Fe2Ni (Fm-3m, cubic) was studied in GGA-PBE, where its volume per atom equals 13.8 Å³ per atom.
In the lab, Li2GeO3 (Cmc21) shows a volume of 10.66 Å³/atom (diffraction). Within GGA-PBEsol, Li2GeO3 (Cmc2_1, orthorhombic) is found to have a volume per atom of 10.6 Å³ per atom.
Within MACE-MPA-0 (machine-learned potential), Co8Si3Ge (Pm) (+1.5% biaxial strain in the (001) plane) is found to have a volume per atom of 11.0 Å³ per atom.
Zr2CaBaO6 (Fm-3m, cubic) was studied in PBEsol+U, where its volume per atom equals 14.2 Å³ per atom.
LiBS2 (R3m, rhombohedral) was studied in GGA-PBE, where its volume per atom equals 15.4 Å³ per atom.
Mg2GeSiO6 (R3, rhombohedral) ((0001) plane strained biaxially by -1.2%) was studied in MACE-MPA-0+D3(BJ) (machine-learned potential), where its volume per atom equals 9.2 Å³ per atom.
CdHgC2O6 (R-3, rhombohedral) ((0001) plane strained biaxially by +1.5%) was studied in PET-OMat-S+D3(BJ) (machine-learned potential), where its volume per atom equals 12.3 Å³ per atom.
In the lab, C (R-3m) shows a volume of 8.74 Å³/atom (diffraction). Within DFT-LDA, 3R graphite (C) is found to have a volume per atom of 8.4 Å³ per atom.